Calculated properties

trigonal Cd3Mn3S2Se4 in P-3m1 | PET-OMat-S (machine-learned potential) (remark: not the ground state) | elastic stiffness constant C44: 29.77 GPa | ν_VRH: 0.287 | longitudinal acoustic velocity (polycrystalline average): 4.165 km/s | polycrystalline shear wave velocity: 2.278 km/s | Debye temperature (elastic): 274.0 K
monoclinic Li2TlAlSe2S2 in C2 | DFT (r2SCAN) | formation enthalpy: -1.07 eV atom⁻¹
tetragonal intermetallic Ti4TaCo3 in P4/mmm, uniaxially strained by +1.6% along [110] | DFT (r2SCAN) | frequency of the lowest Γ-point optical mode (negative values denote imaginary frequencies): 66.43 cm⁻¹
monoclinic InGaBAs3 in Cm | PET-MAD-S 1.6 (machine-learned potential) (remark: without LO-TO splitting) | highest optical phonon frequency at Γ: 592 cm⁻¹
trigonal intermetallic Pd2Tl3 in P-3m1 | PET-OMat-S (machine-learned potential) | elastic stiffness constant C44: 15.18 GPa | ν_VRH: 0.391 | longitudinal acoustic velocity (polycrystalline average): 2.610 km/s | polycrystalline shear wave velocity: 1.104 km/s | Debye temperature (elastic): 130.5 K
monoclinic tin selenide (SnSe) in P2_1/m, at p = 1.5 GPa | hybrid DFT (HSE06) | V/N: 29.2 Å^3/atom [experiment: SnSe (Fm-3m) at ambient pressure: volume 27.27 Å³/atom (diffraction)]
rhombohedral Pb3Si4Ge7 in R3m | DFT-PBEsol | B0: 56 GPa
rhombohedral intermetallic MoAu3 in R-3m | EAM (force field) | frequency of the lowest Γ-point optical mode (negative values denote imaginary frequencies): 35.10 cm⁻¹
stannite-type Cu2MgSnSe4 | DFT-PBEsol (remark: without LO-TO splitting) | highest optical phonon frequency at Γ: 293 cm⁻¹
cubic intermetallic AgCu4In in F-43m | DFT (LDA) | formation enthalpy: 0.01 eV atom⁻¹
triclinic platinum tin germanide (Pt10SnGe) in P-1 | PET-OMAD-S (machine-learned potential) | V/N: 15.4 Å^3/atom
orthorhombic RuNO2F6 in Cmmm | HSE06+D3(BJ) | polycrystalline shear modulus in the Voigt-Reuss-Hill approximation: 8.58 GPa | Young's modulus (Voigt–Reuss–Hill average): 21.67 GPa | largest single-site spin moment (m_max): 1.885 Bohr magnetons | ν_VRH: 0.263
monoclinic BaSrCaB2O6 in Cm | BLYP | ⟨ε∞⟩: 3.244 | n∞ (orientational average): 1.801
orthorhombic intermetallic TiRhPdAg in Pmmm | PET-MAD-S 1.6 (machine-learned potential) | V/N: 15.1 Å^3/atom
ScHfZnSn in P4mm | DFT (LDA) | calculated band gap Eg: 0.00 eV
BaCl2 in P-62m | DFT-PBEsol | formation enthalpy: -2.65 eV atom⁻¹ [experiment: BaCl2 (Pnma): formation enthalpy -205.6 kcal/mol (298 K)]